{"formula": "AuI3Li2", "sg": "#111", "xc": "HSE06", "computed smallest valence-to-conduction band separation at the same k-point [eV]": 3.35, "computed band-gap energy (incl. SOC) [eV]": 2.94}
{"formula": "BaSn4Tl", "sg": "#191", "xc": "r2SCAN+rVV10", "ΔH_f [eV atom⁻¹]": -0.33}
{"formula": "B3TaW", "sg": "#63", "case": "wavelength: 450, thickness: 10", "xc": "PBEsol", "flat-surface solar absorptance [%]": 31, "luminous transmittance in daylight (10 nm film) [%]": 18, "hyperbolic bandwidth [eV]": 0.00, "reflectance contrast between polarisations at 450 nm [points]": 5}
{"formula": "Cu2P2Zr", "sg": "#164", "xc": "phonons alone in r2SCAN, at 300 K", "r2SCAN electron mean free path at 300 K [nm]": 20.0}
{"formula": "MgPd2Cd", "sg": "Fm-3m", "xc": "r2SCAN", "net magnetic moment μ [μ_B/atom]": 0.00}
{"formula": "Ga4Mn", "sg": "#229", "xc": "r2SCAN", "ΔH_f [eV atom⁻¹]": -0.14}
{"formula": "antifluorite ORb2", "sg": "#225", "lab value": "volume = 25.52 Å³/atom (diffraction)", "xc": "r2SCAN", "atomic volume [Å³ per atom]": 25.6}
{"formula": "Pd3Po2", "sg": "#155", "xc": "r2SCAN, for the best-conducting or the mean polarisation", "lowest plasmon energy ħω_p (highest-conductivity or averaged polarization) [eV]": 13.07}
{"formula": "GeIr6P2", "sg": "#164", "xc": "r2SCAN", "hyperbolic bandwidth [eV]": 0.00, "chroma": 11, "L* colour parameter": 69, "a* (+ red, − green)": 10, "b*": -5, "plasma energy (minimum over polarisation directions) [eV]": 6.59}
{"formula": "MgBCH", "sg": "#31", "xc": "r2SCAN", "calculated density [g/cc]": 2.12, "decomposition energy ΔE_d (compound minus competing phases) [meV/atom]": 16, "crystal binding energy relative to isolated atoms [eV atom⁻¹]": 4.69}
{"formula": "ordered AgIn0.5Ga0.5Se2", "sg": "#82", "xc": "HSE06", "atomic volume [Å³ per atom]": 26.7}
{"formula": "Heusler Rh2SnZr", "xc": "PBE", "ΔH_f [eV atom⁻¹]": -0.74}
{"formula": "In2Te4Zn", "sg": "#82", "case": "temperature: 300, bands: hse06, carriers: electrons, doping: 19", "xc": "AMSET (r2SCAN's bands fitted to HSE06's, with spin-orbit coupling)", "POP share of the total electron scattering rate at 300 K (pure crystal) [%]": 96, "intrinsic electron–polar-phonon scattering rate at 300 K [per ps]": 21.9, "σ (AMSET, n_e = 10¹⁹ cm⁻³, T = 300 K) [S/cm]": 683, "n-type Seebeck coefficient S (10¹⁹ cm⁻³, 300 K, AMSET) [uV/K]": -117}
{"formula": "TiZnAl2", "sg": "P4/mmm", "xc": "r2SCAN", "calculated density [g/cc]": 4.62, "decomposition energy ΔE_d (compound minus competing phases) [meV/atom]": -13, "crystal binding energy relative to isolated atoms [eV atom⁻¹]": 3.76, "DOS at the Fermi level [per eV per atom]": 0.30}
{"formula": "LiCo2AlO4", "sg": "Pc", "xc": "r2SCAN+U", "atomic volume [Å³ per atom]": 11.0}
{"formula": "ordered Ta0.5Nb0.5S3", "sg": "#6", "xc": "PBE", "ΔH_f [eV atom⁻¹]": -0.78}
{"formula": "BaBeF5Rb", "sg": "#156", "xc": "r2SCAN", "high-frequency dielectric constant ε_∞": 2.14, "lowest optical phonon frequency at Γ [cm-1]": 28, "maximum phonon frequency ω_max at Γ (with NAC) [cm-1]": 942, "average polar-mode frequency ⟨ω⟩ [cm-1]": 29}
{"formula": "Cs3LaCu2Te4", "sg": "C2/m", "xc": "r2SCAN+rVV10", "ΔH_f [eV atom⁻¹]": -1.14}
{"formula": "LiIr2Zn2", "sg": "R-3m", "xc": "r2SCAN+rVV10", "ΔH_f [eV atom⁻¹]": -0.10}
{"formula": "LaN", "sg": "#160", "lab value": "LaN (Fm-3m): cohesive energy = 1205 kJ/mol, or 6.244 eV per atom (heats of formation); LaN (cubic, Fm-3m): density = 6.73 g/cm³ (298 K)", "xc": "r2SCAN+rVV10", "calculated density [g/cc]": 6.84, "decomposition energy ΔE_d (compound minus competing phases) [meV/atom]": -198, "crystal binding energy relative to isolated atoms [eV atom⁻¹]": 6.10}
{"formula": "Cu2GeSe4Sr", "sg": "#40", "xc": "a calculation of effective masses (r2SCAN on HSE06's structure, without spin-orbit coupling)", "absolute VBM offset between spin channels [eV]": 0.00, "direction-averaged effective mass of electrons or holes, whichever is heavier (r2SCAN) [m0]": 1.08}
{"formula": "BrClCsH", "sg": "#46", "xc": "HSE06", "computed E_g [eV]": 5.86}
{"formula": "AsCsF4", "sg": "#4", "lab value": "volume = 21.10 Å³/atom (diffraction)", "xc": "r2SCAN", "atomic volume [Å³ per atom]": 20.1}
{"formula": "Al12O21Sr8Te2", "sg": "#6", "xc": "DD-RSH-CAM with spin-orbit coupling", "computed E_g [eV]": 4.62}